1. CaCuF$_6$ in R-3, No. 148, biaxial ε$_∥$ = -0.8%, (0001) plane: PBEsol lowest optical phonon at the zone centre (negative if imaginary) 107.6 cm⁻¹
2. BaCuInSn$_2$ in Imm2, No. 44, lattice fixed to that of BaPtInSn$_2$: PBEsol resistivity at 300 K 25 μΩ cm
3. monoclinic As$_2$Se$_3$ in P2$_1$/c, No. 14, biaxial ε$_∥$ = +0.75%, (010) plane: r2SCAN+D3(BJ) lattice constant a 4.374 Å, lattice constant b 9.963 Å, lattice constant c 12.88 Å, density 4.850 g/cm³, mean distance to the nearest neighbour 2.409 Å, shortest distance from Se to its first shell of neighbours 2.392 Å [observed: As2Se3 (P21/c): a = 4.3, b = 9.94, c = 12.906 Å (X-ray diffraction, on the paper's own axes); unstrained As2Se3 (monoclinic, P21/c): density 4.85 g/cm³ (single crystal, 293 K)]
4. PbHg3Te4 in P-43m: WC bulk modulus 37 GPa
5. Mg$_2$Ag$_2$PdSn in Cm, No. 8: PBEsol density 7.710 g/cm³, mean distance to the nearest neighbour 2.805 Å, mean distance from Pd to its 8 nearest neighbours 2.819 Å, mean distance from Ag to its 8 nearest neighbours 2.847 Å
6. WIrRh$_2$ in Cmcm, No. 63: LAK density of states within about 0.4 eV of the Fermi level 0.643 states/eV per atom
7. NaCl-type SrO, +2.4% biaxial strain in (110), no Poisson relaxation: HSE12s calculated band gap 5.0 eV [observed: unstrained SrO (Fm-3m): band gap 6.0 eV]
8. CaAgCuSi$_2$ in I-4m2, No. 119, P = 4.5 GPa: r2SCAN density of states within about 0.2 eV of the Fermi level 0.258 states/eV per atom
9. PbSnS$_2$ in Amm2, No. 38: LDA (remark: without LO-TO splitting) highest zone-center phonon frequency 253 cm⁻¹
10. CsCl-type SrTe in Pm-3m, No. 221: r2SCANh calculated smallest direct gap 1.328 eV [observed: SrTe (Fm-3m): smallest direct gap 3.6 eV (optical spectroscopy)]
11. Be$_3$ZnSeTe$_3$ in Pm, No. 6: PBEsol (remark: without LO-TO splitting) highest zone-center phonon frequency 521 cm⁻¹
12. AgBGeO$_4$ in I-4, No. 82: MS-PBEl mean electron effective mass 0.39 electron masses
13. InGa$_4$BP$_6$ in P3m1, No. 156: PBEsol formation energy -0.2 eV per atom
14. Au$_2$Ga$_2$TeSe$_3$ in C2, No. 5: PBEsol (remark: doubtful: the cell and its end members may not have kept one structure) energy of mixing from AuGaTe2 and AuGaSe2 in the I-42d structure 5.507 meV/atom
15. WMo$_3$ in C2/m, No. 12: HSE06 density of states within about 0.4 eV of the Fermi level 0.425 states/eV per atom
16. NbWSSe$_3$ in P3m1, No. 156, biaxial ε$_∥$ = +1.6%, (0001) plane: rVV10 volume 22 Å³ per atom
17. SrCu in R-3m, No. 166: optB88-vdW lowest optical phonon at the zone centre (negative if imaginary) 73.73 cm⁻¹
18. In$_2$Al$_3$Sb$_5$ in I-4m2, No. 119, P = 1 GPa: r2SCAN calculated smallest direct gap 1.233 eV
19. LuTaO$_4$ in I4$_1$/a, No. 88: r2SCAN highest zone-centre vibration of the computed cell 815.9 cm⁻¹
20. NbNi2Si2 in Fmmm: PBEsol lattice constant a 5.052 Å, lattice constant b 5.055 Å, lattice constant c 9.917 Å, density 6.989 g/cm³, mean distance to the nearest neighbour 2.337 Å, mean distance from Ni to its 4 nearest neighbours 2.228 Å
21. CaMgSeS in Amm2, No. 38, uniaxial strain ε = -2.4% along [010]: rSCAN energy relative to the unstrained cell 3.088 meV/atom, uniaxial stress, positive in tension -1.699 GPa
22. Eu$_{10}$MgCd in I4/mmm, No. 139: PBEsol density of states within about 0.4 eV of the Fermi level 3.703 states/eV per atom, spin polarisation near the Fermi level 76.97 %, shear modulus (Hill average) 14.13 GPa, Young's modulus (Hill average) 34.13 GPa, elastic constant C11 35.96 GPa, elastic constant C12 7.29 GPa
23. WSnS$_2$Se$_2$ in P-3m1, No. 164: HSE06 density of states within about 0.2 eV of the Fermi level 0.209 states/eV per atom
24. Zr$_3$N$_4$ in R-3m, No. 166: HISS calculated band gap 2.3 eV [observed: Zr3N4 (cubic Th3P4 type, I-43d): band gap 1.6 eV (direct; spectroscopy combined with theory, soft X-ray spectroscopy)]